Calculated properties

At the HSE06 hybrid DFT level, Li substituting for Cd in Rb2SrCdAs2 (P-4m2) (1 in 4) (remark: doubtful: it includes the strain energy of another functional's geometry) shows a substitutional energy of 0.75 eV.
At the DFT (PBEsol) level, Ba6IrO2 (C2/m, No. 12) shows a compression modulus of 12 GPa.
At the HISS level, a (10-10)-oriented Y3ZnGa3Ge2 surface (P-62m, No. 189) (18.3 Å thick film) shows a work function φ of 3.00 eV.
According to BEEF-vdW, Te_S in stannite copper zinc silicon sulfide (I-42m, No. 121) (site fraction 1/16) (remark: doubtful: it includes the strain energy of another functional's geometry) has a substitutional energy of 1.37 eV.
According to DFT-LDA, Pb_Al in CuZn2AlS4 (I-42m, No. 121) (site fraction 1/5) has a cell spin magnetic moment of 0.926 μB and a highest spin moment of any atom of 0.158 μB.
At the r2SCAN meta-GGA level, a (11-20)-oriented CoPt2Pd surface (R-3m, No. 166) (4.1 Å thick film) shows a work function φ of 4.73 eV.
According to SOGGA, Ni_Pd⁰ (next to 4 Co, 5 Ni and 3 Pd) in Co2Pd3Ni3 (Cm, No. 8) (supercell of 24 atoms) has a density of states within about 0.4 eV of the Fermi energy of 1.316 states/eV per atom, a near-EF spin polarization of -66.32 %, a cell spin magnetic moment of 20.14 μB and a highest spin moment of any atom of 1.870 μB.
According to r²SCAN+rVV10, the (111) surface of WAl (Fd-3m) (10.8 Å film) has a work function φ of 4.74 eV.
At the DFT (PBEsol) level, V_Nb⁰ in a sheet of NbSn2S6 (supercell of 36 atoms) shows a work function φ of 6.40 eV.
According to r²SCAN+rVV10, a (100)-oriented Na3CrO4 surface (I-42m, No. 121) (7.5 Å thick film) has a highest spin moment of any atom of 1.561 μB.
According to HSE06 hybrid DFT, a (100)-oriented Ag2SnS2Se surface (Cmc2_1, No. 36) (6.1 Å thick film) has a calculated lowest direct bandgap of 2.882 eV.
At the r2SCAN meta-GGA level, Ni_Al in YScPt4Al2 (P-6m2, No. 187) (site fraction 1/8) shows a density of states within about 0.4 eV of the Fermi energy of 0.493 states/eV per atom.
As measured, TiCu4 (Pnma) has a formation enthalpy of -27.65 kJ/mol (calorimetry). According to HSE06 hybrid DFT, TiCu4 (I4/m, No. 87) (remark: doubtful: it includes the strain energy of another functional's geometry) has an E_f of -0.03 eV per atom.
At the r²SCAN+D3(BJ) level, VTe2H (R3m, No. 160) shows a length of lattice vector a of 3.437 Å and a length of lattice vector c of 21.74 Å.
According to PET-MAD-S 1.6 (machine-learned potential), Mg5PdAg4 (P4/mmm, No. 123) has a volume of 17.5 Å³ per atom.
At the r²SCAN+D3(BJ) level, V_Zn⁰ in Fr4ZnP2 (R-3m, No. 166) (supercell of 28 atoms) shows a cell spin magnetic moment of 2 μB.
At the PET-OMat-S (machine-learned potential) level, Ag10Cu3Au (Pm) shows a polycrystalline shear modulus in the Voigt-Reuss-Hill approximation of 24.19 GPa, a VRH Young's modulus of 66.96 GPa, a highest Gamma-point phonon wavenumber of the calculated cell of 204.5 1/cm, a formation energy referenced to the R-3m phases of Ag5Cu2 and Ag5Au2 of -12.95 meV/atom, a Poisson's ratio (Hill) of 0.384 and a speed of sound (longitudinal, polycrystalline) of 3.503 km/s.
At the rMS-RPBEl level, Zr2Ti4VN7 (Imm2, No. 44) (remark: doubtful: it includes the strain energy of another functional's geometry) shows an E_f of -1.45 eV per atom.
At the DFT (PBEsol) level, NiGaSn2O6 (R3, No. 146) shows a volume of 11.4 Å³ per atom.
At the SevenNet-l3i5 (machine-learned potential) level, Ni7PtCu (Fmm2, No. 42) shows an aggregate shear-wave velocity VS of 2.633 km/s and a Debye temperature from elastic constants of 390.2 K.
According to DFT-LDA, InFeIr2O7 (Imma, No. 74) (remark: not the ground state; doubtful: it includes the strain energy of another functional's geometry) has a formation energy referenced to the Fd-3m phases of In2Ir2O7 and Fe2Ir2O7 of -11.24 meV/atom.
According to SG4, the (11-20) surface of In5Te2Se2S (R3m) (8.3 Å film) has a density of states within about 0.2 eV of the Fermi energy of 0.262 states/eV per atom.
According to DFT (PBEsol), Pt2PdNi4 (R3m, No. 160) has a density of states within about 0.2 eV of the Fermi energy of 1.601 states/eV per atom, a near-EF spin polarization of -67.70 % and a highest spin moment of any atom of 0.832 μB.
At the r2SCAN meta-GGA level, a two-dimensional crystal of Ni5SnSe2 (I4/mmm, No. 139) (thickness 1 layer) shows a density of states within about 0.2 eV of the Fermi energy of 0.589 states/eV per atom.